| Formula | Symmetry | System | Theory | Result | lab value |
|---|---|---|---|---|---|
| PbI$_2$ (plumbous iodide) | #63 | - | PBE | ΔE$_f$ -0.6 eV per atom | PbI2 (trigonal, P-3m1): formation enthalpy -175.5 kJ/mol (298 K) |
| In2ThF6 | P-62m | - | HSE06 | average volume per atom 18 Å3/atom | - |
| As2 N3 U3 | #156 | - | r2SCAN | density 10.91 g/cm3; cohesive energy 5.90 eV per atom; density of states at the Fermi energy 0.61 per eV per atom | - |
| Be1 Ce1 N2 | #63 | - | r2SCAN | ΔE$_f$ -1.4 eV per atom | - |
| Fe1 N1 Ni3 | #221 | - | PBE | total magnetic moment per atom 0.0 μB per atom | (Fe0.25Ni0.75)4N (alloy, γ' perovskite-type, Pm-3m): saturation moment per atom 0.678 μB (powder, 80 K, vibrating sample magnetometer) |
| Ba1 H4 Mg1 | #63 | - | HSE06 | total magnetic moment per atom 0.0 μB per atom | - |
| kiddcreekite (Cu$_6$SnWS$_8$) | - | - | r2SCAN | average volume per atom 20 Å3/atom | - |
| Cr1 Fe1 Ni2 | #123 | double counting: fixed, kelvin: 600 | PBEsol+DMFT at 600 K with a fixed double counting | magnetic-ion share of the DMFT DOS at the gap edge where that share is smaller (0 if gapless or if a wide band sets the gap) 0.0 % | - |
| BaLaH5 | I41md | - | r2SCAN | ΔE$_f$ -0.6 eV per atom | - |
| Rh1 Si2 Tc1 | #4 | - | the RPA on formation and cohesion (on PBEsol's orbitals) | RPA-calculated E$_{form}$ -0.62 eV per atom; E$_{coh}$ (RPA) 5.85 eV per atom | - |
| Br6 Ru1 Sn2 | #148 | - | vdW-DF-cx | total magnetic moment per atom 0.0 μB per atom | - |
| Ag$_2$SO$_4$ (disilver sulfate) | #70 | - | HSE06 | calculated electronic band gap 3.1 eV | band gap 3.86 eV (orthorhombic, powder, 300 K, UV-vis-NIR diffuse reflectance) |
| Ir1 Nb1 Os2 | #123 | (111) facet | r2SCAN | specific surface energy 2.7 J/m^2 | - |
| KGa(SO$_4$)$_2$ (potassium gallium sulfate) | #147 | - | HSE06 | ΔE$_f$ -1.7 eV per atom | - |
| Mn3O(CN2)2 | R3m | - | r2SCAN | total magnetic moment per atom 0.0 μB per atom | - |
| Mn2 Ni1 O6 V1 | #1 | - | r2SCAN+rVV10 | maximum magnetic moment on an individual atom 3.73 μ_B; energy of the lowest non-ferromagnetic order relative to the ferromagnetic state -51 meV per magnetic atom | - |